Calculated properties

[r²SCAN+rVV10] Li2MgSn2Se4 (R3m), (10-14) surface: E_surf = 0.40 J/m^2
[r²SCAN] Pd5Tl3 (C2/c): ρ = 12.91 g cm⁻³, decomposition energy (negative if stable) = 12 meV atom⁻¹, cohesive energy = 3.60 eV/atom, N(EF) = 0.34 per eV per atom
[r²SCAN+rVV10] Zr₂O₂SeS (P4/nmm, #129): modulus of rigidity = 86 GPa, Young's modulus of elasticity = 219 GPa
[r²SCAN] Ti₂CoAl₃ (P4/mmm, #123): largest local moment = 0.71 μ_B, Js = 0.00 T, Fermi-level spin polarization magnitude = 0.00 %, min(E_non-FM) − EFM = -6 meV per magnetic atom
[HSE] Zn2TeO5 (Cmcm): average volume per atom = 12.4 Å^3/atom
[r²SCAN] Li4Zn3S5 (P-4m2): magnetic moment = 0.00 μ_B/atom
[HSE] Sc₂₃Ga₇Sn₂O₄₈ (P1, #1): magnetic moment = 0.00 μ_B/atom
[r²SCAN] Na3Ru4O12 (P1): magnetic moment = 0.00 μ_B/atom
[r²SCAN] CoGa5O9 (P-3): ρ = 6.46 g cm⁻³, decomposition energy (negative if stable) = 37 meV atom⁻¹, cohesive energy = 4.89 eV/atom
[HSE] BaCaH₄ (P2₁/m, #11): theoretical energy band gap = 3.14 eV
[r²SCAN] CaTiO₃ (R3̄, #148), neutral V_O defect: vacancy-induced change in total magnetic moment = 0.00 μ_B
[r²SCAN] Ni₇Pt₄Te (I4/mmm, #139), (001) surface: E_surf = 0.07 J/m^2
[r²SCAN] Li2Ba2SrCaSi2N6 (Cc): magnetic moment = 0.00 μ_B/atom
[r²SCAN+U] Mn₆VSi₁₁O₃₀ (P1, #1) (remark: the magnetic order is undecided): magnetic moment = 0.23 μ_B/atom
[PBE0] cubic YOF (F-43m): enthalpy of formation = -4.01 eV/atom [measured: YOF (R-3m): formation enthalpy -1235 kJ/mol (powder, 298 K, oxide melt drop solution calorimetry)]
[HSE06+D3] WO₂(SO₄) (P2₁/c, #14): enthalpy of formation = -1.61 eV/atom